We ran HSE06 on LaSn3NbW3O16 (P1, triclinic) and found that its theoretical energy gap is 3.6 eV. Measurements on BaO (Fm-3m) find a band gap of 4.2 eV (single crystal). When rock-salt barium monoxide (Fm-3m, cubic) is calculated with r2SCAN, the theoretical energy gap is 2.4 eV. We ran HSE06 on CdZnInOF5 (Pca21) and found that its theoretical energy gap is 3.1 eV. When BaPo (Fm-3m) is calculated with HSE06, the theoretical energy gap is 2.1 eV. When Tm8SiP6 (Fm-3m) is calculated with r2SCAN (remark: 4f levels left out), the theoretical energy gap is 0.0 eV. Experimentally, Ca2V2O7 (P-1) has a band gap of 2.67 eV (powder, UV-visible absorption edge). When calcium pyrovanadate (C2/m, monoclinic) is calculated with r2SCAN+U, the theoretical energy gap is 3.6 eV. We ran r2SCANh on LuAu2ScSe2S2 (Pmc2_1, orthorhombic) and found that its theoretical energy gap is 2.4 eV. When Cs2PbGe (I-42d, tetragonal) is calculated with HSE06, the theoretical energy gap is 1.1 eV. When Al5SiO2N5 (P6_3mc, hexagonal) is calculated with GW (G0W0 from r2SCAN), the theoretical energy gap is 4.3 eV. We ran PBEsol on Ba4GaAl5MoO16 (I-4m2, tetragonal) and found that its theoretical energy gap is 3.9 eV. We ran HSE06 on LiCuGe2Te3 (Cm) and found that its theoretical energy gap is 1.3 eV. When Al3ReO8 (Cmmm) is calculated with HSE06, the theoretical energy gap is 2.1 eV. When BaMoO3 (P6_3/mmc, hexagonal) is calculated with r2SCAN, the theoretical energy gap is 0.3 eV. Experiment gives Tl4GeSe4 (monoclinic) a band gap of 1.6 eV. When Tl4GeSe4 (P-42_1c, tetragonal) is calculated with HSE06, the theoretical energy gap is 1.7 eV. We ran HSE06 on sodium metaborate (P6_3/m, hexagonal) and found that its theoretical energy gap is 5.7 eV. We ran G0W0 with spin-orbit coupling on Li7I8 (Cm, monoclinic) and found that its theoretical energy gap is 3.5 eV.